YSeH [P-6m2], -2.4% uniaxial strain along [11-20]
functional: GGA-PBEsol
remark: without LO-TO splitting
highest phonon wavenumber at q = 0 (without LO–TO splitting): 1189 1/cm

FeNbSe4 [P-6m2]
functional: rev-vdW-DF2
lattice parameter along the a axis: 3.392 Å
lattice parameter c: 12.23 Å
theoretical density: 6.329 g/cm³
mean NN distance: 2.510 Å

Ga3Al3As5Sb [Cm], +2% isotropic strain within the (001) plane
functional: RPBE
directional harmonic mean hole mass ⟨1/mh*⟩⁻¹: 0.141 m₀

SiGe5 [I-4m2]
functional: HSE06@PBE
computed electronic band gap: 0.88 eV

PbSiN2 [P3m1], +1% isotropic strain within the (0001) plane
functional: DFT-LDA
computed direct band gap: 1.199 eV

Ni4AuCuSn2 [R-3m]
functional: GGA-PBE
lattice parameter along the a axis: 4.302 Å
lattice parameter c: 21.28 Å
theoretical density: 10.70 g/cm³
mean NN distance: 2.577 Å
shortest Au–X distance (X in the first shell): 2.677 Å
distance from Au to its farthest first-shell neighbor: 3.069 Å

InAlZnO4 [R3m], +2% biaxial (0001) strain at constant perpendicular cell length
functional: GGA-PBE
remark: doubtful
directional harmonic mean hole mass ⟨1/mh*⟩⁻¹: 2.041 m₀

BAl3Sb2As2 [Amm2]
functional: MACE-MPA-0 (machine-learned potential)
bulk modulus K: 62 GPa

Ca2AgSn [Amm2]
functional: PET-OMAD-S (machine-learned potential)
bulk modulus K: 37 GPa

Hf3Si3N8 [R3]
functional: PET-OMat-S+D3(BJ) (machine-learned potential)
remark: without LO-TO splitting
highest phonon wavenumber at q = 0 (without LO–TO splitting): 913 1/cm

NaPbI3 [Pm-3m]
functional: GGA-PBEsol
atomic volume: 47.7 Å3/atom

ScInO3 [R-3]
functional: HSE
computed direct band gap: 5.334 eV

copper indium oxide [P3m1]
functional: AM05
atomic volume: 13.7 Å3/atom
experimental value: CuInO2 (R-3m): volume = 13.60 Å³/atom (diffraction)

Pb2CaFeO4 [Pmmm]
functional: MACE-MPA-0 (machine-learned potential)
atomic volume: 16.4 Å3/atom

Ti4CrN5 [I4/m]
functional: HSE
total magnetic moment per atom: 0.27 μB/atom

ScCu2GaO4 [P-3m1]
functional: GGA-PBE
C33: 397.6 GPa
C44: 25.35 GPa
Poisson's ratio from the Hill-averaged bulk and shear moduli: 0.341
aggregate compressional wave velocity VP: 6.300 km/s
transverse acoustic velocity vT in polycrystalline form: 3.098 km/s
θD from the mean sound velocity: 449.6 K

ZnSnO2 [P4mm]
functional: PBE+D3(BJ)
theoretical density: 5.350 g/cm³
mean NN distance: 2.076 Å
lattice parameter along the a axis: 3.888 Å
lattice parameter c: 4.437 Å
avg. NN distance at the Zn site (4 neighbors): 2.021 Å

ordered Mg0.25Cd0.75Se [P3m1]
functional: revPBE
bulk modulus K: 41 GPa

Ag2CaO2 [C2/c], constrained to the Ag2PbO2 lattice
functional: GGA-PBE
mean NN distance: 2.126 Å
avg. NN distance at the Ca site (4 neighbors): 2.279 Å

tricobalt tellurate [R3]
functional: HSE
remark: not the ground state
total magnetic moment per atom: 0.90 μB/atom

Zr3Si3N8 [R3]
functional: PET-OMAD-S (machine-learned potential)
enthalpy of formation: -1.24 eV per atom

W3Ta4 [R3m]
functional: PET-OMat-S (machine-learned potential)
enthalpy of formation: 0.31 eV per atom

In4BP5 [Cm]
functional: PBE+D3(BJ)
directional harmonic mean hole mass ⟨1/mh*⟩⁻¹: 0.140 m₀

CaVF5 [C2/c]
functional: PBE+U
computed band gap on the k-point mesh, which may exceed the true gap (0 if below 0.1 eV): 2.55 eV

Si2CGe [P-4m2]
functional: PBEsol+SOC
remark: doubtful: it includes the strain energy of another functional's geometry
enthalpy of formation: 0.26 eV per atom

SnSrTi2O6 [Amm2]
functional: GGA-PBEsol
lowest optical phonon frequency at Γ (imaginary shown as negative): -53.58 1/cm
ε∞ (isotropic average): 6.653
directionally averaged long-wavelength refractive index: 2.579

WRu [P4/mmm]
functional: revPBE
computed electronic band gap: 0.00 eV
experimental value: WRu (phase not stated): band gap = 0 eV (a metal, no gap)

AgAu3 [Pm-3m], constrained to the CuAu3 lattice
functional: GGA-PBEsol
mean NN distance: 2.810 Å
avg. NN distance at the Ag site (12 neighbors): 2.810 Å

ordered Mg0.5Cd0.5F2 [Cmmm], +0.5% isotropic strain within the (001) plane
functional: PET-MAD-S 1.6 (machine-learned potential)
ΔE vs. the undeformed cell: 0.275 meV per atom
mean in-plane stress (negative in compression): 0.684 GPa

BaSrZrSnO6 [F-43m]
functional: SevenNet-l3i5 (machine-learned potential)
atomic volume: 14.7 Å3/atom

ordered W0.5Mo0.5O3 [P4/n]
functional: vdW-DF-cx
remark: doubtful
CBM effective mass: 0.24 m₀

KEuHfMoO6 [F-43m]
functional: GGA-PBEsol
remark: doubtful
near-Fermi-level density of states (DOS, window half-width ≈ 0.2 eV): 0.532 states/eV per atom
spin polarisation in the vicinity of the Fermi level: 49.75 %